DFT results

With DFT (LDA), we obtain for potassium azide (KN3) in R-3m an average volume per atom of 18 Å3/atom. When KN3 (I4/mcm) is measured, the volume is 16.62 Å³/atom (diffraction).
Calculations on AlB2-type VB2 in P6/mmm with DFT-PBEsol (remark: without LO-TO splitting) yield a top zone-centre optical mode of 939 1/cm.
Calculations on NaCl-type magnesium selenide with DFT-PBEsol yield an average volume per atom of 20 Å3/atom.
With rSCAN, we obtain for Ge3Si in Pmma (under biaxial strain of -1.5% in the (010) plane) an average volume per atom of 22 Å3/atom.
With DFT (LDA), we obtain for CsRbAuBi in Ama2 (on the lattice of CsKAuBi) a calculated direct gap E_g,dir of 1.092 eV.
Calculations on GaS4ScSr in P4/nbm with DFT-r2SCAN yield an average volume per atom of 25 Å3/atom.
With DFT-r2SCAN, we obtain for Ge2SiSn3 in P3m1 a unit-cell edge length a of 4.307 Å, a unit cell dimension c of 10.55 Å, a density ρ of 5.188 g/cm3 and an average nearest-neighbour interatomic distance of 2.629 Å.
Calculations on D019 Fe3Ga in P63/mmc with PET-OMat-S (machine-learned potential) yield an average volume per atom of 12 Å3/atom. As measured, Fe3Ga (Pm-3m) has a volume of 12.45 Å³/atom (diffraction).
With OFR2, we obtain for In2Ni in Fm-3m (remark: doubtful) a DOS near E_F (about ±0.4 eV) of 0.410 states/eV per atom.
With DFT-HSE06, we obtain for MoTaW2 in Fm-3m (remark: without LO-TO splitting) a top zone-centre optical mode of 230 1/cm.
Calculations on Cu3RhAl4 in Cmmm with PET-OMat-S (machine-learned potential) yield a ΔE_f of -0.4 eV per atom.
With PET-MAD-S 1.6 (machine-learned potential), we obtain for Au2HgS3SnTe in Cm a VRH shear modulus G of 9.18 GPa, a Young's modulus (Voigt–Reuss–Hill average) of 24.51 GPa, a VRH Poisson's ratio of 0.335, a longitudinal acoustic velocity (polycrystalline average) of 2.260 km/s, a speed of sound (shear waves, polycrystal) of 1.125 km/s and a θ_D from elastic constants of 125.5 K.
Calculations on Cu4HfW in F-43m with DFT-HSE06 (remark: doubtful) yield a ΔE_f of 0.2 eV per atom.
Calculations on Cd3Cl4HgTl4 in I-42m with r2SCAN-L yield a DOS near E_F (about ±0.4 eV) of 0.098 states/eV per atom.
With evGW0@r2SCAN, we obtain for AuGaI4 in I-4 (constrained to the AgGaI4 lattice) a calculated band gap E_g of 3.7 eV.
Calculations on AlCoMoNi in Pmmm with DFT-PBEsol yield a softest optical mode frequency at q = 0 (negative if unstable) of 91.01 1/cm.